Sc5Bi4S (I4/mmm) by DFT (PBEsol) => electronic density of states near the Fermi level (within about 0.2 eV) 0.317 states/eV per atom
rhombohedral VSiO2 (R-3m) by r2SCAN+SOC => electronic density of states near the Fermi level (within about 0.2 eV) 0.619 states/eV per atom
W6SeS3 (Amm2) by HSE06 hybrid DFT => electronic density of states near the Fermi level (within about 0.2 eV) 0.562 states/eV per atom
B2 RhIn, ε_[111] = +0.5%, uniaxial by DFT (PBEsol) => electronic density of states near the Fermi level (within about 0.2 eV) 0.610 states/eV per atom, average electron speed at the Fermi level 3.806 10⁵ m/s, elastic strain energy 0.262 meV/atom, uniaxial tensile stress (negative in compression) 1.110 GPa
D03 Fe3Ge by SCAN+rVV10 => electronic density of states near the Fermi level (within about 0.2 eV) 0.756 states/eV per atom, average electron speed at the Fermi level 3.690 10⁵ m/s, spin polarization near EF -46.21 %, largest atomic spin magnetic moment 2.572 μB; vs measured: Fe3Ge (Pm-3m): ordered moment 2.2 μB (for Fe, by magnetisation measurements)
monoclinic Ru4NiAl5 (C2/m), in the Ru4NiSi5 lattice by N12 => electronic density of states near the Fermi level (within about 0.2 eV) 0.439 states/eV per atom
orthorhombic LaCrC2 (Amm2) by PBEsol+SOC => electronic density of states near the Fermi level (within about 0.2 eV) 0.382 states/eV per atom, largest atomic spin magnetic moment 1.435 μB, magnitude of the largest atomic orbital magnetic moment 0.009 μB
tetragonal InGa2Se4 (P-42m), (100) in-plane biaxial strain of +2.4%, no out-of-plane cell relaxation by BEEF-vdW => electronic density of states near the Fermi level (within about 0.2 eV) 0.360 states/eV per atom, average in-plane stress (tensile positive) 1.201 GPa
hexagonal LaTiO3 (P6_3/mmc) by PBEsol+SOC (remark: doubtful) => electronic density of states near the Fermi level (within about 0.2 eV) 0.421 states/eV per atom
monoclinic Cd3Sn2Se2Te3 (C2/m), -0.75% equibiaxial strain in (001) by r2SCAN+SOC => electronic density of states near the Fermi level (within about 0.2 eV) 0.092 states/eV per atom
trigonal NbHf2Se2Te4 (P3m1), in the NbMo2Se2Te4 lattice by PBEsol+SOC => electronic density of states near the Fermi level (within about 0.2 eV) 0.783 states/eV per atom
tetragonal Au3Mg (I4/mmm) by MS1 => electronic density of states near the Fermi level (within about 0.2 eV) 0.299 states/eV per atom, average electron speed at the Fermi level 10.77 10⁵ m/s
tetragonal Mo8Cr (I4/mmm), (001) in-plane biaxial strain of +2%, no out-of-plane cell relaxation by HSE06 hybrid DFT => electronic density of states near the Fermi level (within about 0.2 eV) 0.457 states/eV per atom
hexagonal TaSn2 (P6_422) by vdW-DF-cx => electronic density of states near the Fermi level (within about 0.2 eV) 0.505 states/eV per atom
orthorhombic Ru2Ir4CoCu (C222) by TM => electronic density of states near the Fermi level (within about 0.2 eV) 1.198 states/eV per atom, spin polarization near EF -4.17 %, largest atomic spin magnetic moment 1.145 μB
rhombohedral Au5Sn (R32) by optB88-vdW (remark: doubtful: the k-mesh, or the interpolation on it, may be too coarse) => electronic density of states near the Fermi level (within about 0.2 eV) 0.283 states/eV per atom
hexagonal TiSe2 (P6_3mc), pressure: 2 GPa by r2SCAN+D3(BJ) (remark: doubtful: the average over energy may be far from the value at the Fermi level itself, and can even change the other way) => electronic density of states near the Fermi level (within about 0.2 eV) 0.276 states/eV per atom
monoclinic ZrSeTe (P2_1/m) by r2SCAN+D3(BJ) => electronic density of states near the Fermi level (within about 0.2 eV) 0.086 states/eV per atom, energy difference ΔE with respect to the P1 phase 0.59 meV/atom
AgNi3Sn3 (Cm) by DFT (PBEsol) => electronic density of states near the Fermi level (within about 0.2 eV) 0.453 states/eV per atom
monoclinic MgMn2HgSTe3 (Pm) by DFT (PBEsol) (remark: not the ground state) => electronic density of states near the Fermi level (within about 0.2 eV) 0.145 states/eV per atom, spin polarization near EF 1.41 %, largest atomic spin magnetic moment 4.219 μB
zinc-blende CoN, +2% equibiaxial strain in (110) by HSE06 hybrid DFT => electronic density of states near the Fermi level (within about 0.2 eV) 0.558 states/eV per atom, average electron speed at the Fermi level 6.315 10⁵ m/s
tetragonal CrRu4 (I4/m) by PBEsol+SOC => electronic density of states near the Fermi level (within about 0.2 eV) 1.232 states/eV per atom
rhombohedral Ca4Se3 (R-3m) by rev-vdW-DF2 => electronic density of states near the Fermi level (within about 0.2 eV) 0.128 states/eV per atom
tetragonal I (I4/mmm), pressure: 6 GPa by r2SCAN+D3(BJ) => electronic density of states near the Fermi level (within about 0.2 eV) 0.427 states/eV per atom, average electron speed at the Fermi level 13.83 10⁵ m/s
orthorhombic Fe2Pd3Pt2Ni (Amm2), ε_[010] = -4.5%, uniaxial by PBEsol+SOC => electronic density of states near the Fermi level (within about 0.2 eV) 0.969 states/eV per atom, largest atomic spin magnetic moment 2.869 μB, magnitude of the largest atomic orbital magnetic moment 0.069 μB
tetragonal MgSc2Fe (P4/mmm), +1% equibiaxial strain in (001) by AM05 => electronic density of states near the Fermi level (within about 0.2 eV) 0.481 states/eV per atom, elastic strain energy 1.601 meV/atom, average in-plane stress (tensile positive) 1.379 GPa
trigonal Zr2TiS2Se4 (P3m1) by DFT-LDA => electronic density of states near the Fermi level (within about 0.2 eV) 0.176 states/eV per atom
hexagonal BS (P6_3/mmc) by DFT-LDA => electronic density of states near the Fermi level (within about 0.2 eV) 0.190 states/eV per atom, average electron speed at the Fermi level 10.71 10⁵ m/s, energy difference ΔE with respect to the R-3m phase 1233 meV/atom
L10 CoPt (P4/mmm), -1.5% equibiaxial strain in (001) by r2SCAN meta-GGA => electronic density of states near the Fermi level (within about 0.2 eV) 0.703 states/eV per atom, average electron speed at the Fermi level 4.830 10⁵ m/s, spin polarization near EF -55.49 %, largest atomic spin magnetic moment 2.143 μB, average in-plane stress (tensile positive) -6.616 GPa; vs measured: CoPt (P4/mmm): ordered moment 1.7 μB (for Co, on a powder)
TiSnTeS3, sheet by DFT (PBEsol) => electronic density of states near the Fermi level (within about 0.2 eV) 0.202 states/eV per atom
rhombohedral CoNi3Pd4 (R3m) by DFT (PBEsol) => electronic density of states near the Fermi level (within about 0.2 eV) 1.437 states/eV per atom, spin polarization near EF -70.67 %, largest atomic spin magnetic moment 1.941 μB
monoclinic VWGe4 (C2/m), -0.8% equibiaxial strain in (100) by vdW-DF2 => electronic density of states near the Fermi level (within about 0.2 eV) 0.482 states/eV per atom, elastic strain energy 1.697 meV/atom, average in-plane stress (tensile positive) -2.146 GPa